Calculated properties

| Compound | Symmetry | System | Theory | Remark | Result | experiment |
|---|---|---|---|---|---|---|
| A15 niobium-three-tin | - | - | r²SCAN | - | ΔH_f -0.23 eV atom⁻¹ | NbSn0.3333 (alloy, Pm-3n): formation enthalpy = -21.59 kJ/mol (298 K, Knudsen effusion mass spectrometry at high temperature) |
| TiSc₃O₆(21-34) surface | R-3, no. 148 | - | r2SCAN+rVV10 | - | surface energy per unit area 1.55 J m-2 | - |
| Zn₃Sr₂O₅ | Amm2, no. 38 | - | HSEsol | - | calculated min. direct gap 3.50 eV; calculated density 5.29 g cm⁻³ | - |
| Ra3CaO4 | C2/m | - | r²SCAN | - | total magnetic moment per atom 0.00 μ_B/atom | - |
| Ti5Al2Sn | I4/mmm | - | r²SCAN | - | ΔH_f -0.38 eV atom⁻¹ | - |
| rhombohedral C60 polymer (C) | R-3m | Ag on C's site | r2SCAN+rVV10, against HSE06's band edges | - | donor transition level below the conduction band minimum 0.98 eV; deepest defect energy level (above the VBM or below the CBM, whichever is closer) 0.34 eV | - |
| GaNbZr(0 0 1) surface | I4/mmm, no. 139 | - | r²SCAN | - | surface energy per unit area 1.62 J m-2 | - |
| inverse spinel dizinc stannate | Imma, no. 74 | - | DD-r2SCANH with spin-orbit coupling | - | calculated energy gap 3.86 eV | - |
| chalcopyrite BeGeAs₂(1 0 0) surface | - | - | r²SCAN | - | surface energy per unit area 0.98 J m-2 | - |
| PdRu2Nb4Te12 | C2/m | (40-1) surface | r2SCAN+rVV10 | - | electron work function 5.05 eV | - |
| MgHgCd2S4 | Pmn21 | - | HSE06 | - | calculated energy gap 2.31 eV | - |
| HgGa4As4Se | R3m | - | r2SCAN+rVV10 | - | calculated density 6.04 g cm⁻³; decomposition energy ΔE_d (compound minus competing phases) 17 meV atom⁻¹; cohesive energy 3.17 eV atom⁻¹ | - |
| GaZr₂Y | Cmcm, no. 63 | - | r2SCAN+rVV10 | - | shear elastic modulus 33 GPa; elastic modulus (E) 87 GPa | - |
| Ta₂MgN₃ | P6₃/mcm, no. 193 | nitrogen self-interstitial | a hydrogen-like model (on r2SCAN's band mass) | a hydrogen-like estimate | acceptor level above the VBM 0.00 eV; deepest defect energy level (above the VBM or below the CBM, whichever is closer) 0.00 eV | - |
| Cd₂PCl₂ | P2₁/c, no. 14 | - | r2SCAN+rVV10 | - | total magnetic moment per atom 0.00 μ_B/atom | - |
| InCd₆Li₁₂(5-3-22) surface | R-3, no. 148 | - | r²SCAN | - | electron work function 3.32 eV | - |
| ZnV₃ | Cmmm, no. 65 | - | r²SCAN | - | volume 13.4 Å³/atom | - |
| Zr3O3N2 | Cmcm | Ni on Zr's site | the study of a defect (r2SCAN, against HSE06's band edges) | - | defect formation energy (DFE) with E_F at the center of the band gap, under defect-favoring growth conditions 4.88 eV | - |
| Bi₃Te | Pmm2, no. 25 | - | r2SCAN+rVV10 | - | ΔH_f -0.03 eV atom⁻¹ | - |
| Al₉Co₂Y₃ | Immm, no. 71 | - | r²SCAN | - | volume 17.8 Å³/atom | - |
| Al₂Nb₃ | P4/mbm, no. 127 | - | r²SCAN | - | calculated energy gap 0.00 eV | - |
| Hf₁₆TmBa₁₅O₄₈ | Cm, no. 8 | - | r2SCAN0 | - | ΔH_f -3.67 eV atom⁻¹ | - |
| Ti₈ON₇ | Fm-3m, no. 225 | neutral nitrogen-site vacancy, N-rich | r²SCAN | - | E_form 3.20 eV | - |
| CsSbSe₂ | P-1, no. 2 | - | r2SCAN+rVV10 | - | ΔH_f -0.85 eV atom⁻¹ | - |
| Pt₃OsSi₄ | Pm, no. 6 | - | r²SCAN | - | total magnetic moment per atom 0.00 μ_B/atom | - |
| CrTmO₄ | I4₁/amd, no. 141 | - | HSE06 | 4f levels left out | calculated min. direct gap 2.35 eV | - |
| Al₂Gd₃ | P4₂/mnm, no. 136 | - | r²SCAN | - | ΔH_f -0.41 eV atom⁻¹ | - |
| CuTi₂Sb₃ | P-4m2, no. 115 | - | r²SCAN | - | ΔH_f -0.33 eV atom⁻¹ | - |
| CrTbTeO₆(10-12) surface | P-31c, no. 163 | - | r2SCAN+rVV10 | about 0.9 eV less on a face of like energy; 4f levels left out | electron affinity E_ea calculated with a semilocal XC functional 3.58 eV; E_vac − E_VBM (semilocal DFT) 6.32 eV | - |
| Sc₄GeTe₃ | P6₃/mmc, no. 194 | - | r²SCAN | - | area-weighted mean surface energy from the Wulff construction 0.827 J m-2; percentage area of the main crystallographic form in the equilibrium habit 45 %; equilibrium morphology flatness 1; elongation ratio of the Wulff shape 1.21; sphericity of the equilibrium crystal shape 0.94; energy of formation of a 5 nm nanocrystal -1.120 eV atom⁻¹ | - |
| TlLiHPO₃ | C2, no. 5 | - | r2SCAN+rVV10 | - | shear elastic modulus 11 GPa; elastic modulus (E) 30 GPa | - |
| GaFeMgO₄ | Imma, no. 74 | - | HSE06 | - | calculated min. direct gap 3.65 eV | - |